crystal  symmetry  case  theory  volume per atom [Å^3/atom]  measured
Ti2MoRh  Pm-3m  -  r2SCAN meta-GGA  15  -
tetragonal AsBiLa2  P4/mmm, #123  -  AM05  32  -
monoclinic C6H11Cl3O2  P2_1/c, #14  at 4 GPa  optPBE-vdW  9  C6H11Cl3O2 (P21/c) at ambient pressure: volume 11.18 Å³/atom (203 K, diffraction)
trigonal GeHgO6Te  P312, #149  -  DFT (PBEsol)  12  -